Computed values

Within hybrid DFT (HSE06), stannite Cu2ZnSiTe4 (I-42m) is found to have a lattice constant a of 5.999 Å, a lattice constant c of 11.97 Å, a density of 5.636 g/cm³, a mean distance to the nearest neighbour of 2.570 Å and a mean distance from Cu to its 4 nearest neighbours of 2.577 Å. In the lab, it shows a = 5.98, c = 11.78 Å (tetragonal) and a density of 5.77 g/cm³ (stannite, 300 K, X-ray).
Within DFT (r2SCAN), Ba₂CuO₃ (Immm) is found to have a lattice constant a of 3.801 Å, a lattice constant b of 4.117 Å, a lattice constant c of 13.05 Å, a density of 6.281 g/cm³, a mean distance to the nearest neighbour of 2.195 Å and a shortest distance from Cu to its first shell of neighbours of 1.914 Å.
InRuIrSn (Imm2) was studied in DFT (r2SCAN), where its lattice constant a equals 4.547 Å, its lattice constant b equals 4.551 Å, its lattice constant c equals 6.431 Å, its density equals 13.15 g/cm³, its mean distance to the nearest neighbour equals 2.784 Å and its mean distance from In to its 8 nearest neighbours equals 2.785 Å.
Within DFT (r2SCAN), MgC₂ (magnesium acetylide) (P4₂/mnm) (+0.5% (001) biaxial strain) is found to have a lattice constant a of 3.956 Å, a lattice constant c of 4.918 Å, a density of 2.086 g/cm³, a mean distance to the nearest neighbour of 1.555 Å, a shortest distance from C to its first shell of neighbours of 1.246 Å and a longest distance from C to its first shell of neighbours of 1.246 Å. Experimentally, unstrained MgC2 (P42/mnm) has a = 3.934, c = 5.021 Å (powder, diffraction). Experimentally, unstrained MgC2 (tetragonal, P42/mnm) has a density of 2.1 g/cm³.
Ge₂Si (P3m1) (-0.75% (0001) biaxial strain) was studied in DFT (r2SCAN), where its lattice constant a equals 3.921 Å, its lattice constant c equals 9.697 Å, its density equals 4.460 g/cm³, its mean distance to the nearest neighbour equals 2.401 Å, its shortest distance from Si to its first shell of neighbours equals 2.394 Å and its longest distance from Si to its first shell of neighbours equals 2.403 Å.
MgTiIrZn (F4̄3m) was studied in DFT (r2SCAN), where its lattice constant a equals 6.228 Å, its density equals 9.068 g/cm³ and its mean distance to the nearest neighbour equals 2.697 Å.
Within DFT (r2SCAN), Ba2TiSnO6 (Fm-3m) is found to have a lattice constant a of 8.124 Å, a density of 6.656 g/cm³ and a mean distance to the nearest neighbour of 2.171 Å.
Within hybrid DFT (HSE06), HfTiO₄ (hafnium titanate) (I4₁md) (uniaxially strained by +2.4% along [001]) is found to have a lattice constant a of 6.615 Å, a lattice constant c of 6.320 Å, a density of 6.974 g/cm³, a mean distance to the nearest neighbour of 1.975 Å, a shortest distance from O to its first shell of neighbours of 1.933 Å and a longest distance from O to its first shell of neighbours of 2.102 Å. As measured, unstrained HfTiO4 (Pbcn) has a density of 7.21 g/cm³.
Within DFT (r2SCAN), β-divanadium nitride (P3̄1m) is found to have a lattice constant a of 4.875 Å, a lattice constant c of 4.517 Å, a density of 6.209 g/cm³ and a mean distance to the nearest neighbour of 1.982 Å. In the lab, it shows a = 4.917, c = 4.568 Å (β) and a density of 5.99 g/cm³ (hexagonal, theoretical density).
Within DFT (r2SCAN), HgGaAlS₃Se (P1) is found to have a lattice constant a of 5.621 Å, a lattice constant b of 5.681 Å, a lattice constant c of 6.479 Å, a density of 4.744 g/cm³, a mean distance to the nearest neighbour of 2.329 Å and a mean distance from S to its 3 nearest neighbours of 2.377 Å.
Sr₂Cr₂OSe₂F₂ (I4/mmm) (under 12 GPa) was studied in DFT (r2SCAN), where its lattice constant a equals 4.041 Å, its lattice constant c equals 16.93 Å, its density equals 5.898 g/cm³ and its mean distance to the nearest neighbour equals 2.336 Å.
Sc2C (R-3m) was studied in DFT (PBEsol), where its lattice constant a equals 3.298 Å, its lattice constant c equals 16.49 Å, its density equals 3.269 g/cm³, its mean distance to the nearest neighbour equals 2.263 Å and its shortest distance from Sc to another atom equals 2.263 Å. Experimentally, it has a = 3.337, c = 16.346 Å (295 K, powder X-ray diffraction).
Within DFT (r2SCAN), K₂InBiCl₆ (R3) is found to have a lattice constant a of 7.711 Å, a lattice constant c of 19.82 Å, a density of 2.999 g/cm³, a mean distance to the nearest neighbour of 2.846 Å, a shortest distance from In to its first shell of neighbours of 3.067 Å and a longest distance from In to its first shell of neighbours of 3.176 Å.
CaZnOS (calcium zinc oxysulfide) (P6₃mc) was studied in DFT (r2SCAN), where its lattice constant a equals 3.750 Å, its lattice constant c equals 11.33 Å, its density equals 3.694 g/cm³, its mean distance to the nearest neighbour equals 2.106 Å, its shortest distance from O to its first shell of neighbours equals 1.897 Å and its longest distance from O to its first shell of neighbours equals 1.897 Å. As measured, it has a = 3.757 Å (hexagonal) and a density of 3.66 g/cm³ (hexagonal, calculated from lattice parameters).
Within DFT (r2SCAN), YFeC (P4/nmm) is found to have a lattice constant a of 3.378 Å, a lattice constant c of 7.745 Å, a density of 5.891 g/cm³, a mean distance to the nearest neighbour of 2.216 Å and a mean distance from C to its 4 nearest neighbours of 1.953 Å.
β-magnesium silicide (+1% (111) biaxial strain) was studied in DFT (r2SCAN), where its lattice constant a equals 6.362 Å, its density equals 1.978 g/cm³, its mean distance to the nearest neighbour equals 2.733 Å, its shortest distance from Si to its first shell of neighbours equals 2.733 Å, its longest distance from Si to its first shell of neighbours equals 2.762 Å and its strain normal to the (111) plane equals -0.383 %. In experiments on unstrained Mg2Si (Fm-3m), a = 6.338 Å. In experiments on unstrained Mg2Si (cubic, Fm-3m), the density is 1.99 g/cm³ (298 K).